{"compound": "fcc Ag", "measured": "volume = 17.05 Å³/atom (293 K, diffraction)", "method": "PET-MAD-S 1.6 (machine-learned potential)", "volume [Å³/atom]": 17.5}
{"compound": "rhombohedral Ag1 F2 H1", "space_group": "R-3m, No. 166", "method": "DFT-PBEsol", "volume [Å³/atom]": 13.8}
{"compound": "orthorhombic Ge1 O6 Si2", "space_group": "C222, No. 21", "method": "DFT-PBEsol", "volume [Å³/atom]": 14.9}
{"compound": "β-TiBr3", "system": "+2.4% biaxial strain parallel to (0001)", "measured": "unstrained TiBr3 (R-3): volume = 28.21 Å³/atom (diffraction)", "method": "PBE+D3(BJ)", "volume [Å³/atom]": 28.6}
{"compound": "monoclinic Ge1 O7 Sc2 Si1", "space_group": "C2/m, No. 12", "system": "C2/m site ordering, fraction of unlike pairs = 0%", "method": "rigid-ion Morse (force field)", "volume [Å³/atom]": 12.1}
{"compound": "trigonal As2 Ga1 In1", "space_group": "P3m1, No. 156", "method": "DFT (LDA)", "volume [Å³/atom]": 24.8}
{"compound": "tetragonal Ba1 O6 Pb1 Ti2", "space_group": "P4mm, No. 99", "method": "SevenNet-l3i5 (machine-learned potential)", "volume [Å³/atom]": 13.4}
{"compound": "Cs2TlNiF6", "space_group": "Fm-3m", "method": "RPBE", "volume [Å³/atom]": 19.9}
{"compound": "trigonal C2 Ge1 Sn3", "space_group": "P3m1, No. 156", "system": "at p = 6 GPa", "method": "PET-OMAD-S (machine-learned potential)", "volume [Å³/atom]": 18.2}
{"compound": "rhombohedral Al2 As1 Sb1", "space_group": "R3m, No. 160", "system": "+0.5% biaxial strain parallel to (0001)", "method": "PET-OMat-S+D3(BJ) (machine-learned potential)", "volume [Å³/atom]": 26.1}
{"compound": "In4Ga4P3As5", "space_group": "P3m1", "method": "MACE-MPA-0 (machine-learned potential)", "volume [Å³/atom]": 25.7}
{"compound": "Mg3ZnO4", "space_group": "P3m1", "method": "rigid-ion Morse (force field)", "volume [Å³/atom]": 12.0}
{"compound": "hexagonal Ga1 Si1", "space_group": "P63mc, No. 186", "system": "at p = 2 GPa", "method": "DFT (LDA)", "volume [Å³/atom]": 20.2}
{"compound": "trigonal Al1 Ga2 P3", "space_group": "P3m1, No. 156", "method": "PET-OMAD-S (machine-learned potential)", "volume [Å³/atom]": 20.2}
{"compound": "BaSrTi2O6", "space_group": "P4mm", "method": "rigid-ion Morse (force field)", "remark": "doubtful", "volume [Å³/atom]": 12.4}
{"compound": "tetragonal As2 Ca1 Pd2", "space_group": "I4/mmm, No. 139", "method": "DFT (r2SCAN)", "volume [Å³/atom]": 19.0}
{"compound": "rhombohedral Ge1 Si1", "space_group": "R3m, No. 160", "system": "+1% biaxial strain parallel to (0001)", "method": "Tersoff (force field)", "volume [Å³/atom]": 21.6}
{"compound": "cubic Hf1 Ni5", "space_group": "F-43m, No. 216", "system": "+1.5% axial strain in the [110] direction", "method": "DFT-PBE", "volume [Å³/atom]": 12.5}
{"compound": "orthorhombic As5 Ta3", "space_group": "Pmmm, No. 47", "method": "PET-MAD-S 1.6 (machine-learned potential)", "volume [Å³/atom]": 17.1}
{"compound": "cubic Ag1 Ti3", "space_group": "Pm-3m, No. 221", "measured": "Ag1 Ti3 (P4/mmm): volume = 17.31 Å³/atom (diffraction)", "method": "DFT (r2SCAN)", "volume [Å³/atom]": 17.0}
{"compound": "monoclinic Nb1 S2 Se2 Sn1", "space_group": "P2/m, No. 10", "method": "DFT (LDA)", "volume [Å³/atom]": 22.1}
{"compound": "rhombohedral As1 Ga1 In7 Sb7", "space_group": "R3m, No. 160", "system": "-2.4% axial strain in the [0001] direction", "method": "DFT-PBE", "volume [Å³/atom]": 34.5}
{"compound": "orthorhombic O3 Sr1 Ti1", "space_group": "Amm2, No. 38", "system": "+0.8% axial strain in the [100] direction", "measured": "unstrained O3 Sr1 Ti1 (Pm-3m): volume = 11.85 Å³/atom (diffraction)", "method": "rigid-ion Morse (force field)", "volume [Å³/atom]": 12.1}
{"compound": "Ba2TiSnO6", "space_group": "P4/mmm", "system": "+2.4% biaxial strain in the (001) plane", "method": "rigid-ion Morse (force field)", "volume [Å³/atom]": 13.8}